Relaxed structures from a DFT study of interstitial As in ZnS (F-43m)

They can include metastable forms and reference structures, such as a clean host or a free molecule. Learned potentials proposed many of the starting structures, and made any amorphous part.

A periodic cell (AsS27Zn27, charge -3), relaxed in r2SCAN with forces of up to 0.22 eV/Å left:
55
Lattice="-8.0852 0 8.0852 0 8.0852 8.0852 -8.0852 8.0852 0" pbc="T T T"
Zn -10.548 8.049 2.608
Zn -2.746 5.314 2.712
Zn -5.388 8.097 2.72
S -9.104 9.447 3.888
S -4.043 3.924 4.06
S -6.699 6.67 4.05
S -11.739 8.377 4.408
Zn -10.452 5.767 5.26
Zn -10.947 10.342 5.312
Zn -5.376 5.293 5.37
Zn -2.767 8.104 5.37
Zn -7.912 8.218 5.368
Zn -8.259 13.324 5.415
S -4.061 6.679 6.712
S -6.628 9.598 6.657
S -9.564 11.898 6.698
S -6.784 4.019 6.751
S -9.326 6.95 6.787
S -12.345 9.372 7.029
Zn -8.143 5.418 8.016
Zn -5.432 8.147 7.952
Zn -10.799 13.346 8.003
Zn -8.082 10.729 8.084
Zn -8.138 16.058 8.132
Zn -5.477 2.701 8.18
Zn -10.869 8.139 8.177
Zn -2.692 10.667 8.171
Zn -5.426 13.309 8.208
S -6.845 6.845 9.305
S -9.453 4.077 9.363
S -14.87 9.341 9.418
S -3.995 9.25 9.364
S -12.187 12.134 9.366
S -9.424 14.617 9.446
S -12.173 6.682 9.499
S -9.494 9.472 9.502
S -6.691 11.896 9.572
Zn -8.071 2.731 10.598
Zn -5.51 5.537 10.555
Zn -8.192 8.082 10.8
Zn -7.993 13.328 10.802
Zn -5.286 10.413 10.946
Zn -10.854 10.934 10.851
S -15.131 12.19 11.964
S -12.174 9.49 12.141
S -9.531 6.699 12.152
S -6.828 9.212 12.25
S -9.313 12.06 12.2
As -12.528 13.541 12.543
Zn -13.262 11.336 13.242
Zn -13.582 15.551 13.41
Zn -8.075 10.653 13.517
S -9.454 9.332 14.868
S -15.011 14.579 14.986
S -12.053 12.048 15.145

A periodic cell (AsS27Zn27, charge -1), relaxed in r2SCAN with forces of up to 0.26 eV/Å left:
55
Lattice="-8.0852 0 8.0852 0 8.0852 8.0852 -8.0852 8.0852 0" pbc="T T T"
Zn -8.078 5.399 2.689
Zn -2.751 5.427 2.712
Zn -8.456 10.745 3.067
S -4.028 4.001 4.032
S -6.751 6.772 4.016
S -9.669 9.24 4.3
Zn -5.299 5.525 5.224
Zn -0.032 5.43 5.448
Zn -5.436 10.748 5.429
Zn -8.13 7.948 5.49
Zn -10.885 10.758 5.494
S -6.638 4.137 6.386
S -3.978 6.786 6.672
S -9.425 12.087 6.728
S -9.389 6.526 6.847
S -12.155 9.298 6.779
S -6.745 9.342 6.763
Zn -4.983 3.057 7.694
Zn -2.505 5.551 7.989
Zn -10.718 7.978 8.089
Zn -5.396 7.988 8.094
Zn -8.077 10.743 8.078
Zn -2.74 10.743 8.123
Zn -5.41 13.479 8.096
Zn -7.941 4.986 8.192
S -6.499 3.143 9.274
S -11.767 12.275 9.33
S -6.712 6.596 9.417
S -4.062 9.339 9.445
S -9.394 9.354 9.423
S -6.74 12.093 9.437
S -12.156 6.739 9.45
S -9.384 14.877 9.451
S -9.606 3.979 9.559
As -15.259 9.241 9.831
Zn -8.042 7.976 10.73
Zn -10.711 10.786 10.715
Zn -13.547 13.127 10.682
Zn -13.435 8.151 10.785
Zn -5.382 10.742 10.769
Zn -10.859 16.051 10.832
S -9.45 6.747 12.137
S -6.723 9.345 12.083
S -12.11 9.509 12.097
S -9.418 12.124 12.101
S -12.211 14.631 12.105
S -14.952 12.081 12.307
Zn -10.765 8.187 13.422
Zn -8.034 10.777 13.374
Zn -13.476 16.074 13.425
Zn -10.79 13.432 13.502
S -9.434 9.511 14.764
S -14.848 14.83 14.844
S -12.167 12.086 14.859
Zn -8.115 8.171 16.083

A periodic cell (AsS27Zn27, charge +1), relaxed in r2SCAN with forces of up to 0.19 eV/Å left:
55
Lattice="-8.0852 0 8.0852 0 8.0852 8.0852 -8.0852 8.0852 0" pbc="T T T"
Zn -2.77 2.785 0.049
As -7.205 7.348 0.489
Zn -0.019 2.685 2.678
Zn -5.407 2.767 2.717
Zn -8.085 5.445 2.659
Zn -2.879 0.116 2.846
S -6.741 6.762 4.028
S -9.427 9.446 4.044
S -4.015 4.078 4.051
Zn -5.276 0.181 5.315
Zn -8.063 2.757 5.359
Zn -2.615 2.791 5.388
Zn -10.765 5.409 5.366
Zn -5.41 5.412 5.364
Zn -8.079 8.097 5.393
S -6.739 4.061 6.724
S -9.42 6.734 6.717
S -4.062 6.75 6.724
S -6.742 9.449 6.726
S -12.024 9.486 6.721
S -9.381 12.212 6.772
Zn -5.352 2.719 7.978
Zn -1.222 8.009 7.988
Zn -13.278 5.304 8.142
Zn -2.849 5.288 8.063
Zn -8.081 5.416 8.078
Zn -10.713 8.107 8.078
Zn -5.409 8.114 8.078
Zn -8.065 10.794 8.088
S -9.406 4.035 9.424
S -6.74 6.756 9.426
S -14.677 9.446 9.416
S -9.406 9.461 9.438
S -4.092 9.48 9.445
S -12.207 12.061 9.444
S -6.725 12.153 9.415
S -11.997 6.729 9.452
S -9.897 14.669 9.695
Zn -10.689 5.394 10.825
Zn -5.416 5.404 10.761
Zn -13.374 8.044 10.811
Zn -8.068 8.118 10.776
Zn -10.764 10.806 10.77
S -12.143 9.471 12.088
S -6.741 9.479 12.127
S -14.831 12.103 12.098
S -9.419 12.147 12.102
S -9.383 6.775 12.17
S -12.197 14.805 12.166
Zn -10.873 8.087 13.377
Zn -13.486 10.786 13.463
Zn -16.11 13.506 13.465
S -14.446 14.738 14.646
S -9.667 9.616 14.661
S -12.099 12.107 14.768

A periodic cell (AsS27Zn27, charge +3), relaxed in r2SCAN with forces of up to 0.18 eV/Å left:
55
Lattice="-8.0852 0 8.0852 0 8.0852 8.0852 -8.0852 8.0852 0" pbc="T T T"
As -0.825 0.877 0.825
Zn -5.351 2.741 2.723
Zn -5.339 8.02 2.714
Zn -2.935 0.244 2.935
Zn -8.009 5.326 2.889
S -4.031 4.11 4.03
S -6.735 6.782 4.062
S -9.391 9.489 4.069
Zn -5.352 0.137 5.349
Zn -2.725 2.742 5.346
Zn -2.717 8.018 5.34
Zn -7.98 2.757 5.37
Zn -10.735 5.443 5.375
Zn -5.391 5.435 5.386
Zn -8.079 8.113 5.431
S -6.73 4.096 6.732
S -9.43 6.766 6.728
S -4.064 6.779 6.733
S -12.083 9.476 6.727
S -6.712 9.466 6.715
S -9.373 12.207 6.736
Zn -5.366 2.755 7.979
Zn -2.887 5.327 8.008
Zn -13.286 5.446 7.978
Zn -8.045 13.767 8.047
Zn -10.831 2.83 8.051
Zn -8.072 5.462 8.07
Zn -10.741 8.128 8.073
Zn -5.431 8.111 8.079
Zn -8.078 10.707 8.073
S -9.404 4.08 9.404
S -12.086 6.765 9.401
S -6.726 6.763 9.43
S -14.812 9.403 9.382
S -9.424 9.458 9.427
S -4.067 9.489 9.392
S -12.152 12.091 9.44
S -6.737 12.204 9.374
S -9.48 14.779 9.484
Zn -5.372 5.443 10.734
Zn -8.075 8.124 10.739
Zn -8.053 2.832 10.83
Zn -10.758 5.438 10.752
Zn -10.769 10.771 10.767
S -9.405 6.764 12.086
S -12.104 9.412 12.107
S -6.73 9.477 12.085
S -14.728 12.127 12.09
S -9.441 12.09 12.155
S -12.152 14.838 12.156
Zn -7.979 5.447 13.283
Zn -13.446 10.757 13.444
S -12.091 12.126 14.729
S -14.745 14.809 14.744
S -9.375 9.396 14.816

A periodic cell (AsS27Zn27, charge -2, atomic moments summing to 0.6 μB), relaxed in r2SCAN with forces of up to 0.21 eV/Å left:
55
Lattice="-8.0852 0 8.0852 0 8.0852 8.0852 -8.0852 8.0852 0" pbc="T T T"
Zn -2.64 2.46 0.194
Zn -2.011 0.665 2.19
Zn -2.728 5.279 2.72
Zn -5.463 8.025 2.716
S -4.106 3.902 4.023
S -6.836 6.655 4.029
S -8.869 9.972 4.115
S -10.829 8.051 4.201
Zn -8.351 8.015 5.243
Zn -10.891 10.401 5.186
Zn -5.443 5.309 5.339
Zn -2.741 8.01 5.375
Zn -5.454 10.737 5.461
Zn -8.139 13.348 5.454
S -6.775 3.978 6.725
S -4.103 6.645 6.696
S -6.832 9.314 6.702
S -9.563 11.964 6.683
S -9.484 6.628 6.818
S -12.238 9.351 6.829
Zn -5.471 8.034 8.017
Zn -8.18 10.683 8.037
Zn -10.797 13.364 8.006
Zn -8.094 5.367 8.062
Zn -10.87 7.986 8.114
Zn -13.484 10.759 8.079
Zn -5.481 13.348 8.146
Zn -0.189 8.091 8.254
S -9.406 4.052 9.417
S -6.793 6.7 9.402
S -4.237 9.313 9.432
S -14.786 9.412 9.414
S -12.14 12.06 9.407
S -9.526 14.622 9.42
S -12.199 6.624 9.488
S -9.509 9.337 9.463
S -6.859 11.984 9.466
Zn -7.752 2.991 10.638
Zn -5.264 5.508 10.625
Zn -8.139 8.008 10.807
Zn -5.495 10.649 10.785
Zn -10.839 10.726 10.808
Zn -8.189 13.378 10.782
S -9.474 6.625 12.153
S -6.82 9.328 12.191
S -12.199 9.366 12.151
S -9.506 12.044 12.185
S -14.624 12.29 12.178
As -12.356 14.582 12.464
Zn -8.139 10.715 13.468
Zn -10.87 13.247 13.699
Zn -13.709 16.052 13.702
S -9.471 9.346 14.778
S -15.031 14.711 15.03
S -12.164 11.894 15.051

A periodic cell (AsS27Zn27, atomic moments summing to 0.6 μB), relaxed in r2SCAN with forces of up to 0.27 eV/Å left:
55
Lattice="-8.0852 0 8.0852 0 8.0852 8.0852 -8.0852 8.0852 0" pbc="T T T"
Zn -0.098 2.552 2.549
Zn -5.348 2.689 2.695
Zn -8.049 5.391 2.694
S -3.986 4.022 4.04
S -6.705 6.74 4.04
S -9.479 9.333 4.026
S -7.355 11.449 4.462
Zn -8.047 2.685 5.36
Zn -10.756 5.399 5.387
Zn -5.34 5.393 5.358
Zn -13.428 8.054 5.398
Zn -8.072 8.082 5.389
Zn -10.732 10.754 5.389
Zn -5.319 10.669 5.51
Zn -8.125 13.534 5.54
S -6.693 4.033 6.699
S -9.406 6.72 6.74
S -3.982 6.738 6.696
S -12.075 9.392 6.733
S -6.714 9.342 6.817
S -9.447 12.102 6.806
Zn -5.34 2.677 8.004
Zn -8.041 5.386 8.03
Zn -2.625 5.438 8.047
Zn -10.713 2.694 8.095
Zn -13.45 5.403 8.106
Zn -16.142 8.147 8.142
Zn -10.73 8.079 8.1
Zn -5.295 8.084 8.057
Zn -8.054 10.765 8.105
S -6.719 6.785 9.321
S -11.978 12.049 9.277
S -9.382 4.062 9.411
S -4.002 9.442 9.41
S -14.738 9.458 9.427
S -6.704 12.112 9.443
S -9.38 14.822 9.424
S -12.08 6.73 9.453
S -9.383 9.399 9.463
Zn -5.225 5.42 10.303
Zn -2.653 8.094 10.7
Zn -10.732 5.387 10.791
Zn -13.437 8.086 10.787
Zn -8.018 8.062 10.795
Zn -10.729 10.781 10.781
S -9.372 6.716 12.142
S -12.093 9.443 12.127
S -6.681 9.405 12.13
S -9.402 12.126 12.125
S -11.97 14.931 12.124
As -13.897 13.07 12.435
Zn -10.718 8.107 13.452
S -9.383 9.438 14.819
S -12.061 12.108 14.89
S -14.82 14.894 14.94

A periodic cell (AsS27Zn27, charge +2, atomic moments summing to 0.7 μB), relaxed in r2SCAN with forces of up to 0.15 eV/Å left:
55
Lattice="-8.0852 0 8.0852 0 8.0852 8.0852 -8.0852 8.0852 0" pbc="T T T"
As -7.128 7.38 0.619
Zn -0.06 2.732 2.714
Zn -5.378 2.762 2.686
Zn -2.883 0.102 2.847
Zn -8.052 5.345 2.753
S -4.012 4.077 4.028
S -6.735 6.77 4.023
S -9.429 9.432 4.03
Zn -5.293 0.172 5.315
Zn -7.999 2.755 5.337
Zn -2.639 2.767 5.364
Zn -10.761 5.434 5.371
Zn -5.39 5.41 5.351
Zn -8.08 8.107 5.395
Zn -5.424 10.793 5.377
S -6.732 4.076 6.717
S -9.418 6.746 6.711
S -4.05 6.756 6.72
S -12.034 9.472 6.71
S -6.742 9.453 6.724
S -9.408 12.18 6.759
Zn -5.328 2.741 7.944
Zn -2.863 5.262 8.037
Zn -10.83 2.791 8.099
Zn -13.28 5.296 8.115
Zn -8.075 5.437 8.067
Zn -1.33 8.034 8.126
Zn -10.711 8.114 8.066
Zn -5.418 8.112 8.068
Zn -8.077 10.789 8.078
S -9.4 4.046 9.399
S -12.027 6.745 9.435
S -6.738 6.76 9.42
S -14.682 9.474 9.41
S -9.412 9.46 9.427
S -4.06 9.467 9.411
S -12.21 12.065 9.449
S -6.724 12.161 9.398
S -9.833 14.617 9.692
Zn -10.762 10.796 10.748
Zn -10.704 5.392 10.793
Zn -5.429 5.41 10.756
Zn -8.071 8.122 10.754
Zn -13.336 8.064 10.855
S -9.393 6.773 12.134
S -12.122 9.488 12.118
S -6.72 9.472 12.091
S -14.844 12.128 12.112
S -9.438 12.115 12.136
S -12.207 14.804 12.167
Zn -10.843 8.078 13.379
Zn -8.1 5.398 13.452
S -9.567 9.555 14.694
S -14.578 14.814 14.721
S -12.101 12.115 14.752

A periodic cell (AsS27Zn27, charge +3), relaxed in r2SCAN with forces of up to 0.11 eV/Å left:
55
Lattice="-8.0852 0 8.0852 0 8.0852 8.0852 -8.0852 8.0852 0" pbc="T T T"
Zn -8.024 5.465 2.621
Zn -5.366 2.706 2.694
Zn -0.065 2.742 2.749
Zn -2.659 5.36 2.723
Zn -5.402 8.074 2.713
S -4.037 4.043 4.049
S -6.714 6.772 4.014
S -9.456 9.435 4.04
Zn -2.608 2.79 5.341
Zn -5.324 5.47 5.329
Zn -8.025 8.175 5.331
Zn -8.093 2.687 5.408
Zn -2.673 8.059 5.466
Zn -5.409 10.821 5.456
S -6.813 4.187 6.615
S -9.304 6.674 6.603
S -9.408 12.162 6.732
S -4.064 6.747 6.766
S -12.016 9.443 6.788
S -6.74 9.441 6.765
Zn -10.719 7.694 7.898
Zn -2.64 5.451 8.017
Zn -8.027 10.878 8.03
Zn -10.78 2.709 8.094
Zn -8.106 5.428 8.125
Zn -5.374 8.132 8.104
Zn -0.062 8.073 8.059
Zn -5.403 13.443 8.073
Zn -5.915 3.036 8.207
As -11.876 9.755 9.098
S -9.42 4.053 9.424
S -12.11 6.696 9.434
S -6.735 6.754 9.437
S -9.506 9.484 9.386
S -4.038 9.455 9.435
S -12.115 12.086 9.38
S -6.721 12.124 9.45
S -9.457 14.829 9.441
S -14.891 9.442 9.451
Zn -2.71 8.119 10.758
Zn -5.504 5.492 10.925
Zn -8.04 8.011 10.879
Zn -10.545 10.731 11.237
S -6.746 9.459 12.137
S -12.123 14.854 12.148
S -9.447 6.739 12.153
S -12.131 9.421 12.196
S -14.832 12.117 12.158
S -9.318 12.254 12.178
Zn -8.067 5.426 13.486
Zn -5.483 8.042 13.459
Zn -10.819 13.477 13.471
S -9.429 9.46 14.823
S -12.108 12.139 14.827
S -14.822 14.83 14.862

A periodic cell (AsS27Zn27, charge +3), relaxed in r2SCAN with forces of up to 0.12 eV/Å left:
55
Lattice="-8.0852 0 8.0852 0 8.0852 8.0852 -8.0852 8.0852 0" pbc="T T T"
Zn -5.338 2.76 2.651
Zn -8.024 5.385 2.743
Zn -2.741 0.102 2.776
Zn -0.072 2.843 2.773
S -4.007 4.081 4.03
S -6.725 6.788 4.046
S -9.386 9.459 4.056
Zn -2.588 2.791 5.329
Zn -5.271 5.526 5.291
Zn -8.045 8.146 5.428
Zn -10.787 5.453 5.464
S -9.401 6.781 6.736
S -12.051 9.474 6.697
S -6.708 9.477 6.748
S -6.737 4.057 6.751
S -4.002 6.776 6.764
S -9.406 12.178 6.766
As -6.901 1.525 7.198
Zn -4.825 3.19 7.795
Zn -13.42 5.391 8.132
Zn -2.675 5.42 8.095
Zn -8.111 5.502 8.148
Zn -10.71 8.127 8.108
Zn -5.371 8.155 8.078
Zn -8.04 10.828 8.085
Zn -10.786 2.799 8.171
Zn -8.296 15.799 8.249
S -9.417 4.12 9.449
S -12.095 6.789 9.411
S -6.695 6.785 9.42
S -9.397 9.488 9.426
S -4.01 9.463 9.43
S -6.721 12.171 9.447
S -14.972 9.382 9.452
S -12.069 12.226 9.555
S -9.566 14.724 9.63
Zn -8.077 8.115 10.726
Zn -10.767 5.472 10.782
Zn -5.435 5.484 10.825
Zn -13.362 8.06 10.828
Zn -10.747 10.754 10.777
S -9.385 6.781 12.12
S -6.707 9.466 12.082
S -9.509 12.213 12.105
S -12.102 9.474 12.155
S -14.791 12.16 12.15
S -12.115 14.841 12.164
Zn -8.098 10.921 13.173
Zn -10.779 8.053 13.415
Zn -5.348 8.098 13.392
Zn -8.098 5.404 13.453
Zn -13.462 10.823 13.509
S -12.1 12.147 14.844
S -9.319 9.472 14.903
S -14.818 14.85 14.866

A periodic cell (AsS27Zn27, charge +2, atomic moments summing to 0.6 μB), relaxed in r2SCAN with forces of up to 0.13 eV/Å left:
55
Lattice="-8.0852 0 8.0852 0 8.0852 8.0852 -8.0852 8.0852 0" pbc="T T T"
Zn -2.667 5.33 2.707
Zn -8.085 5.4 2.723
Zn -5.311 7.98 2.712
S -4.045 4.024 4.052
S -6.718 6.727 4.052
S -9.35 9.498 4.107
As -8.567 11.691 4.384
Zn -8.081 2.7 5.389
Zn -5.38 5.401 5.403
Zn -8.005 8.066 5.428
Zn -2.718 8.087 5.401
Zn -2.907 2.685 5.517
Zn -0.452 5.786 5.903
S -6.707 4.022 6.73
S -9.426 6.747 6.68
S -6.746 9.495 6.732
S -4.068 6.766 6.764
S -12.144 9.318 6.773
S -9.628 12.133 6.972
Zn -8.05 5.44 7.985
Zn -13.419 10.781 8.035
Zn -10.74 8.024 8.11
Zn -5.414 8.143 8.078
Zn -5.364 13.401 8.109
Zn -8.087 10.781 8.153
Zn -2.832 5.512 8.26
S -9.457 4.058 9.266
S -14.667 9.229 9.28
S -12.076 6.644 9.425
S -6.765 6.772 9.396
S -9.434 9.397 9.437
S -4.049 9.486 9.405
S -12.139 12.1 9.471
S -6.752 12.135 9.455
S -9.415 14.874 9.477
Zn -7.89 2.693 10.108
Zn -5.316 5.547 10.655
Zn -2.737 8.146 10.709
Zn -8.066 8.114 10.789
Zn -10.738 10.773 10.782
Zn -5.41 10.79 10.779
S -14.544 11.822 11.743
S -9.433 6.736 12.133
S -12.068 9.362 12.084
S -6.739 9.437 12.127
S -9.419 12.115 12.126
S -12.101 14.869 12.102
Zn -5.423 8.083 13.428
Zn -10.765 13.481 13.425
Zn -13.366 10.665 13.462
S -12.144 12.131 14.74
S -9.417 9.395 14.802
S -14.772 14.757 14.82
Zn -8.086 8.04 16.115
Zn -10.822 10.763 16.054

A periodic cell (AsS27Zn27, charge +2, atomic moments summing to 0.6 μB), relaxed in r2SCAN with forces of up to 0.20 eV/Å left:
55
Lattice="-8.0852 0 8.0852 0 8.0852 8.0852 -8.0852 8.0852 0" pbc="T T T"
Zn -5.33 2.656 2.672
Zn -2.732 0.04 2.765
Zn -8.407 5.785 3.494
S -4.032 4.06 3.961
S -9.368 9.412 3.999
S -6.585 6.801 4.111
Zn -5.393 0.086 5.333
Zn -2.709 2.68 5.269
Zn -5.31 5.346 5.417
Zn -8.047 8.12 5.396
Zn -8.041 2.683 5.468
Zn -10.895 5.503 5.557
S -6.583 9.342 6.639
S -9.403 12.105 6.57
S -6.697 4.059 6.744
S -3.963 6.733 6.698
S -12.096 9.46 6.688
S -9.389 6.784 6.753
Zn -8.082 10.577 7.726
Zn -13.356 5.568 7.943
Zn -2.712 5.328 7.961
Zn -16.051 8.124 8.036
Zn -10.711 2.694 8.089
Zn -8.051 5.409 8.089
Zn -5.313 8.031 8.081
Zn -10.764 8.148 8.055
Zn -13.429 10.79 8.057
S -6.521 11.992 9.075
S -9.391 4.047 9.415
S -6.684 6.738 9.415
S -12.076 6.778 9.404
S -14.772 9.447 9.41
S -3.979 9.392 9.406
S -9.356 9.472 9.398
S -12.078 12.132 9.415
S -9.311 14.767 9.438
As -8.618 12.409 9.621
Zn -8.035 2.72 10.741
Zn -10.733 5.411 10.73
Zn -13.413 8.14 10.714
Zn -8.031 8.086 10.742
Zn -10.81 10.765 10.785
Zn -13.447 13.479 10.759
S -9.391 6.753 12.068
S -12.074 9.413 12.118
S -6.755 9.5 12.08
S -14.761 12.11 12.094
S -12.132 14.834 12.133
S -9.596 12.106 12.393
Zn -8.028 5.413 13.365
Zn -10.701 8.087 13.439
Zn -13.397 10.815 13.427
S -14.802 14.856 14.735
S -9.398 9.392 14.843
S -12.109 12.104 14.871

A periodic cell (AsS27Zn27, atomic moments summing to 0.6 μB), relaxed in r2SCAN with forces of up to 0.23 eV/Å left:
55
Lattice="-8.0852 0 8.0852 0 8.0852 8.0852 -8.0852 8.0852 0" pbc="T T T"
Zn -5.49 8.156 2.739
Zn -8.058 10.751 2.718
S -4.049 4.031 4.027
S -6.745 6.732 3.978
S -9.448 9.452 4.027
Zn -5.415 5.395 5.341
Zn -7.893 8.369 5.317
Zn -2.693 2.73 5.374
As -8.954 6.439 6.018
S -6.751 4.002 6.688
S -4.048 6.727 6.68
S -12.156 9.462 6.699
S -9.423 12.151 6.703
S -6.634 9.532 6.765
S -10.17 6.414 7.808
Zn -5.424 2.707 8.041
Zn -2.703 5.404 8.045
Zn -13.407 5.417 8.055
Zn -5.35 8.08 8.054
Zn -8.058 10.86 8.055
Zn -8.043 5.287 8.189
Zn -11.012 8.39 8.34
S -6.716 6.737 9.387
S -14.844 9.442 9.394
S -4.011 9.41 9.412
S -9.36 9.493 9.408
S -12.144 12.118 9.371
S -6.675 12.13 9.394
S -9.419 14.803 9.395
S -9.423 3.917 9.507
S -12.295 6.768 9.591
Zn -10.794 5.387 10.747
Zn -5.395 5.394 10.728
Zn -8.078 8.077 10.734
Zn -10.827 10.73 10.677
Zn -5.367 10.764 10.749
Zn -8.068 13.444 10.716
Zn -10.754 16.148 10.757
S -9.386 11.941 11.928
S -9.432 6.736 12.074
S -12.136 9.44 12.098
S -6.697 9.387 12.086
S -14.801 12.134 12.102
S -12.124 14.787 12.075
Zn -10.79 13.266 13.196
Zn -8.075 5.411 13.426
Zn -10.781 8.087 13.423
Zn -8.079 10.728 13.408
Zn -13.422 10.834 13.445
Zn -13.454 16.135 13.449
S -9.428 9.409 14.78
S -12.083 12.12 14.766
S -14.8 14.802 14.798
Zn -8.079 8.077 16.132
Zn -10.76 10.771 16.138

A periodic cell (AsS27Zn27, atomic moments summing to 0.6 μB), relaxed in r2SCAN with forces of up to 0.18 eV/Å left:
55
Lattice="-8.0852 0 8.0852 0 8.0852 8.0852 -8.0852 8.0852 0" pbc="T T T"
Zn -8.03 5.462 2.614
Zn -5.42 8.001 2.615
Zn -2.677 0.061 2.655
S -4.029 4.036 4.014
S -6.744 6.693 4.015
S -9.4 9.443 4.03
S -4.704 9.113 4.705
Zn -5.386 0.055 5.365
Zn -2.68 2.71 5.368
Zn -5.377 5.383 5.369
Zn -10.773 5.499 5.388
Zn -2.648 8.009 5.43
Zn -8.038 8.105 5.369
Zn -5.543 11.007 5.532
S -6.717 4.023 6.719
S -9.389 6.754 6.718
S -12.095 9.434 6.727
S -9.416 12.148 6.703
S -4.026 6.679 6.754
S -6.81 9.47 6.8
Zn -8.055 0.054 8.041
Zn -2.624 5.444 8.042
Zn -5.385 8.104 8.03
Zn -8.064 5.388 8.051
Zn -10.753 8.069 8.062
Zn -13.437 10.784 8.064
Zn -8.092 10.842 8.071
S -12.132 6.645 9.34
S -9.325 9.404 9.302
S -12.167 12.285 9.329
S -9.407 4.031 9.397
S -6.729 6.751 9.384
S -14.784 9.445 9.417
S -4.044 9.452 9.384
S -6.724 12.147 9.395
S -9.401 14.881 9.397
Zn -10.765 5.387 10.745
Zn -8.078 8.082 10.733
Zn -5.389 10.803 10.744
Zn -10.723 11.339 10.75
Zn -8.068 2.702 10.758
Zn -5.391 5.49 10.757
As -11.206 9.172 11.174
S -9.374 6.671 12.117
S -6.744 9.445 12.084
S -14.811 12.175 12.069
S -12.11 14.882 12.101
S -9.316 12.318 12.169
Zn -8.076 10.801 13.428
Zn -16.132 13.476 13.461
S -9.424 9.45 14.772
S -12.082 12.176 14.793
S -14.808 14.85 14.786
Zn -10.772 10.794 16.133
Zn -13.486 13.468 16.105

A periodic cell (AsS27Zn27, charge -1), relaxed in r2SCAN with forces of up to 0.17 eV/Å left:
55
Lattice="-8.0852 0 8.0852 0 8.0852 8.0852 -8.0852 8.0852 0" pbc="T T T"
Zn -2.645 0.043 2.67
Zn -8.06 5.418 2.708
S -3.986 3.998 4.009
S -6.692 6.681 3.978
S -9.353 9.43 4.034
S -5.165 9.141 5.233
Zn -5.327 5.388 5.342
Zn -10.727 5.488 5.406
Zn -13.444 8.1 5.388
Zn -7.864 8.195 5.369
Zn -10.723 10.771 5.384
Zn -8.027 13.422 5.413
Zn -5.74 11.14 5.758
S -6.679 4.019 6.702
S -3.936 6.647 6.717
S -9.337 6.78 6.705
S -12.073 9.419 6.736
S -9.438 12.142 6.762
S -7.09 9.534 7.112
Zn -5.318 8.204 7.852
Zn -8.017 5.411 8.044
Zn -16.137 8.088 8.078
Zn -10.711 8.064 8.081
Zn -13.435 10.77 8.078
Zn -5.386 13.428 8.051
Zn -10.758 13.488 8.103
Zn -8.334 10.889 8.365
S -12.028 6.561 9.298
S -6.666 6.787 9.344
S -9.329 3.979 9.357
S -14.766 9.386 9.401
S -4.006 9.429 9.377
S -12.143 12.189 9.41
S -9.397 14.828 9.431
S -6.731 12.144 9.468
S -9.543 9.409 9.577
Zn -13.396 7.928 10.592
Zn -10.691 5.309 10.723
Zn -5.384 5.489 10.741
Zn -8.041 8.06 10.729
Zn -5.359 10.763 10.747
Zn -16.086 10.751 10.761
Zn -10.848 11.031 10.885
As -11.704 9.088 11.75
S -9.256 6.558 12.049
S -6.708 9.415 12.104
S -14.789 12.178 12.071
S -12.087 14.862 12.108
S -9.375 12.2 12.172
Zn -10.558 7.897 13.429
Zn -8.056 10.767 13.457
S -9.374 9.38 14.789
S -12.048 12.179 14.817
S -14.788 14.804 14.81
Zn -10.733 10.752 16.109

A periodic cell (AsS27Zn27, charge -2, atomic moments summing to 0.6 μB), relaxed in r2SCAN with forces of up to 0.15 eV/Å left:
55
Lattice="-8.0852 0 8.0852 0 8.0852 8.0852 -8.0852 8.0852 0" pbc="T T T"
Zn -2.628 0.056 2.644
Zn -8.056 5.423 2.704
S -3.965 3.99 3.994
S -6.672 6.672 3.977
S -9.332 9.452 4.005
Zn -5.31 5.372 5.332
Zn -7.801 8.25 5.331
Zn -5.325 0.029 5.354
Zn -10.69 5.473 5.38
S -5.388 9.291 5.423
Zn -10.7 10.77 5.383
Zn -7.882 13.312 5.436
Zn -6.058 11.322 6.081
S -6.669 4.015 6.691
S -3.941 6.659 6.699
S -9.335 6.759 6.667
S -12.048 9.414 6.729
S -9.456 12.151 6.769
S -7.332 9.267 7.346
Zn -5.297 8.267 7.785
Zn -5.4 13.327 7.927
Zn -8.008 5.435 8.037
Zn -16.1 8.105 8.05
Zn -2.677 5.419 8.094
Zn -10.685 8.035 8.076
Zn -13.418 10.77 8.068
Zn -8.364 10.927 8.387
S -9.322 3.997 9.349
S -12.054 6.54 9.27
S -3.982 9.452 9.345
S -6.637 6.764 9.354
S -14.734 9.372 9.39
S -12.107 12.171 9.394
S -9.375 14.839 9.406
S -6.737 12.148 9.483
S -9.607 9.412 9.642
Zn -13.356 7.905 10.606
Zn -10.677 5.337 10.713
Zn -5.356 5.479 10.712
Zn -8.046 8.027 10.71
Zn -16.052 10.781 10.722
Zn -5.349 10.767 10.726
Zn -10.886 10.973 10.916
As -11.909 9.175 11.948
S -14.703 12.142 11.962
S -9.23 6.534 12.093
S -6.697 9.412 12.074
S -9.361 12.175 12.131
S -12.052 14.871 12.079
Zn -10.571 7.895 13.391
Zn -8.043 10.765 13.435
S -11.944 12.15 14.739
S -9.353 9.369 14.766
S -14.753 14.862 14.787
Zn -10.692 10.781 16.072
